Calculated properties

SevenNet-0 (machine-learned potential) run on monoclinic BaSF in C2/m finished: average volume per atom = 23 Å^3/atom [expt.: volume 22.68 Å³/atom (293 K, diffraction)]
SevenNet-l3i5 (machine-learned potential) run on orthorhombic Sr3MgIn in Cmcm finished: shear modulus (VRH average) = 10.32 GPa, isotropic Young's modulus in the Voigt–Reuss–Hill (VRH) scheme = 26.23 GPa, Poisson's ratio (Hill) = 0.271, polycrystalline longitudinal sound velocity = 3.078 km s⁻¹, aggregate shear-wave velocity V_S = 1.726 km s⁻¹, elastic-constant Debye temperature T_D = 169.3 K
PBEsol run on (10-10)-oriented hexagonal Cu5Si surface in P-62m, d_slab = 15.2 Å finished: work function Φ = 4.6 eV
HSE06 run on Ba3NiN2O in P4/mmm, neutral Ba interstitial, 28-atom cell, from the pure elements (remark: doubtful: it includes the strain energy of another functional's geometry) finished: formation energy = 3.8 eV
PET-OMat-S+D3(BJ) (machine-learned potential) run on cubic Hf4Ir3RhAs4 in P-43m finished: average volume per atom = 19 Å^3/atom
HSE06 run on Sc2SbBi in Pbcm, Se substituting for Bi, 1 in 8 finished: average DOS within approximately ±0.4 eV of the Fermi level = 0.230 states/eV per atom
B3LYP run on K2CdPbO4 in P2/m (remark: doubtful) finished: theoretical maximum gap around the Fermi energy = 2.452 eV
PBEsol run on ZrO2, thin film exposing the (110) face, ≈7 Å thick, Zr → Sn substitution at the outermost Zr sites finished: conduction band minimum below the vacuum level = 4.2 eV
HSE06 run on (110)-oriented tetragonal LiGaO2 surface in I-42d, d_slab = 7.9 Å finished: surface energy γ = 1.3 J m⁻²
PBE0 run on rhombohedral ScAl2CNO in R-3m, La replacing Sc (next to 6 C), 1/6 substitution finished: theoretical maximum gap around the Fermi energy = 1.474 eV, theoretical HOMO-LUMO energy gap ΔE_HL = 1.474 eV
PBEsol run on (11-20)-oriented rhombohedral Y2ScAlO6 surface in R-3, d_slab = 8.2 Å finished: conduction band minimum below the vacuum level = 2.4 eV
BEEF-vdW run on ScPtNiGa in P-6m2, (11-20) surface, 8.3 Å film (remark: doubtful: it includes the strain energy of another functional's geometry) finished: surface energy γ = 1.4 J m⁻²
HISS run on monoclinic Ru5Al6 in C2/m, neutral Ru-site vacancy (site 3 of 3), calculated in a cell of 33 atoms finished: average DOS within approximately ±0.4 eV of the Fermi level = 0.307 states/eV per atom
BEEF-vdW run on LiFePb2O6, thin film exposing the (010) face, thickness: approx. 8 Å, indexing: ordered cell, substitution: Sn for outermost Pb finished: work function Φ = 5.4 eV
PBEsol run on cubic LaCrF6 in Fm-3m finished: shear modulus (VRH average) = 30.78 GPa, isotropic Young's modulus in the Voigt–Reuss–Hill (VRH) scheme = 82.29 GPa, second-order elastic constant C11 = 212.8 GPa, second-order elastic constant C12 = 19.73 GPa, second-order elastic constant C44 = 10.65 GPa, maximum site-projected spin moment = 2.490 Bohr magnetons
r²SCAN run on tetragonal Mn2Ni9Sb in P4/mmm finished: average DOS within approximately ±0.4 eV of the Fermi level = 0.587 states/eV per atom, spin polarization near the Fermi level = -28.28 %, maximum site-projected spin moment = 3.652 Bohr magnetons